DFT results

As measured, unstrained Ca3SiO (Pnma) has a volume of 20.98 Å³/atom (diffraction). orthorhombic antiperovskite Ca3SiO in Pnma, #62 (+1% (010) biaxial strain) was studied in DFT (r2SCAN), where its average volume per atom equals 21.2 Å³/atom.

Sr2HfSnO6 in Fm-3m (at 10 GPa) was studied in DFT (r2SCAN), where its average volume per atom equals 13.0 Å³/atom.

Within PET-OMat-S (machine-learned potential), Ti3Se4 in C2/m is found to have an average volume per atom of 19.8 Å³/atom.

Experiment gives CH4N2O (P-421m) at ambient pressure a volume of 9.09 Å³/atom (60 K, diffraction). urea (CH4N2O) in P-421m (at 3 GPa) was studied in rVV10, where its average volume per atom equals 8.0 Å³/atom.